Calculated properties

Task: estimate the PBEsol result for trigonal In3Ga2AlP6 (space group P3m1, no. 156).
Answer: D_calc 4.241 g/cc, avg. NN distance rNN 2.417 Å, a-axis lattice constant 3.990 Å, lattice parameter c 19.79 Å and mean distance d_avg of the 4 nearest atoms from the P site 2.455 Å

Task: estimate the SevenNet-l3i5 (machine-learned potential) result for tetragonal Cs4F2ICl (space group P4/mbm, no. 127).
Answer: compression modulus 12 GPa

Task: estimate the LDA result for tetragonal ordered W0.5Mo0.5O3 (space group P4mm, no. 99) (+2% biaxial strain in (001), no Poisson relaxation).
Answer: E_strain 18.22 meV per atom and mean biaxial stress (tension positive) 10.27 GPa

Q: What does GFN1-xTB (tight binding) give for wurtzite InN (+1.5% shear, axes [11-20] and [0001])?
A: The E_strain is 0.280 meV per atom and the shearing stress (τ) is 0.343 GPa.

Q: What does HSE03 give for CaIrO3 (space group Cmcm) (remark: doubtful)?
A: The magnetic moment per atom is 0.2 Bohr magnetons per atom.
When it is measured, the saturation moment per atom is 0.008 μB (polycrystal, 5 K, SQUID magnetometry).

Task: estimate the PBEsol result for rhombohedral CdCoO2 (space group R-3m, no. 166) (biaxially strained by +1.2% in the (0001) plane) (remark: doubtful: the average over energy may be far from the value at the Fermi level itself, and can even change the other way).
Answer: DOS within ~0.2 eV of EF 1.023 states/eV per atom

Task: estimate the PBEsol result for Sr2Pd2In (space group C2/c).
Answer: volume 25 A^3/atom
Measurements on Sr2Pd2In (C2/c) find a volume of 25.54 Å³/atom (diffraction).

Q: What does PBEsol give for Al3P2As (space group P3m1)?
A: The theoretical min. direct gap is 2.347 eV.

Task: estimate the PBEsol result for monoclinic Ag3Au2InSn2 (space group Pm, no. 6) ([001] axis strained by -2.4%, remaining dimensions unchanged).
Answer: DOS within ~0.2 eV of EF 0.307 states/eV per atom, E_strain 3.340 meV per atom and σ_uniaxial (tensile > 0) -2.293 GPa

Q: What does SevenNet-0 (machine-learned potential) give for orthorhombic Pb3HfTi2O9 (space group Cmmm, no. 65) (remark: without LO-TO splitting)?
A: The highest-frequency Γ mode without LO–TO splitting is 785 cm-1.

Q: What does r²SCAN give for cubic LiBaLaTeO6 (space group F-43m, no. 216) (remark: doubtful)?
A: The effective mass of electrons is 2.13 mₑ.

Task: estimate the PBE result for CuAu-ordered Ga0.5Al0.5As (space group P-4m2, no. 115).
Answer: polycrystalline shear modulus in the Voigt-Reuss-Hill approximation 40.24 GPa, Young's modulus (Voigt–Reuss–Hill average) 99.89 GPa, Poisson's ratio (Voigt–Reuss–Hill average) 0.241, HV (empirical estimate) 6.077 GPa and polycrystalline longitudinal elastic wave velocity vl 5.220 km/s